DFT results

## K40Cu7AsO16Se8 [Fmm2]
HSEsol results
calculated E_gap: 1.35 eV

## S₃O₇ [P1, triclinic]
r2SCAN+rVV10 results
stabilisation energy of the self-trapped hole relative to the delocalised hole: 1.00 eV
self-trapped hole level depth: 2.51 eV

## KNaBi2Se4 [P2/m]
r2SCAN+rVV10 results
heat of formation: -0.88 eV atom⁻¹

## Ba3Y2O6 [Cmce]
PBEsol results
heat of formation: -3.06 eV atom⁻¹

## Hf₂SbN₂ [Fddd, orthorhombic]
r²SCAN results
magnetic moment: 0.00 μ_B/atom

## CaSnSe2 [I41/amd]
r2SCAN+rVV10 results
magnetic moment: 0.00 μ_B/atom

## AgAsO₃ [Pnn2, orthorhombic]
r²SCAN results
heat of formation: -0.94 eV atom⁻¹

## CuGeB6 [Cmce]
r²SCAN results
high-frequency dielectric constant ε_∞ (r2SCAN): 11.04

## Sr6CaAl4O12Te [P4/mmm]
r²SCAN results
G: 72 GPa
modulus of elasticity in tension: 180 GPa

## Bi₃Ga₂RhO₉ [P-3, trigonal]
HSE06+D3 results
heat of formation: -1.33 eV atom⁻¹

## (041) La₃CBi surface [Cmmm, orthorhombic]
r²SCAN results
E_surf: 0.66 J/m2

## CoGa [P2₁3, cubic]
PBEsol results
K_0: 179 GPa

## NiCoSiO4 [Imma]
r2SCAN+U results
G: 100 GPa
modulus of elasticity in tension: 260 GPa

## NaCa2CoN3 [Cmcm]
r²SCAN results
max. atomic moment: 1.66 μ_B
magnetisation μ_0M: 0.00 T
ferromagnetic stabilization energy relative to the lowest competing magnetic order: -23 meV per magnetic atom

## Sb₂O₅ [C222₁, orthorhombic]
HSE06 results
calculated E_g (direct): 3.29 eV
calculated E_gap with SO coupling: 3.29 eV
density: 5.97 g/cm3
decomposition energy ΔE_d (compound minus competing phases): -95 meV/atom
experiment: Sb2O5 (C2/c): density 6.7 g/cm³; Sb2O5 (phase not stated): band gap 3.0 eV (anodic passive film on the metal)

## (100) BaLaMgSbO₆ surface [Pc, monoclinic]
r²SCAN results
E_surf: 1.40 J/m2

## β-MnB
r²SCAN results
V/N: 8.3 Å3/atom
experiment: volume 8.58 Å³/atom (diffraction)

## ilmenite-type NaNbO₃ [R-3, rhombohedral]
r²SCAN results
K_0: 87 GPa
experiment: NaNbO3 (Pbcm): bulk modulus 157.5 GPa (298 K)

## ZrF₂ [P6₃/mmc, hexagonal]
r2SCAN+D4 results
K_0: 53 GPa

## Co₂Ni₃Sb [P6₃/m, hexagonal]
r²SCAN results
V/N: 13.5 Å3/atom

## PbLu15W7ReO48 [P1]
r2SCANh results
density: 9.72 g/cm3
decomposition energy ΔE_d (compound minus competing phases): 11 meV/atom

## Gd₁₂Ga₆Al₁₀Hf₃O₄₈ [R-3, rhombohedral]
HSE06 results
calculated E_gap: 5.15 eV

## Co2HfSi [Fm-3m]
r²SCAN results
max. atomic moment: 1.18 μ_B
magnetisation μ_0M: 0.45 T
magnitude of the spin polarization at the Fermi level: 100 %
ferromagnetic stabilization energy relative to the lowest competing magnetic order: 148 meV per magnetic atom

## H-type La₂Si₂O₇ [P-1, triclinic], neutral Va_Si, Si-rich conditions
r²SCAN results
energy of formation: 11.59 eV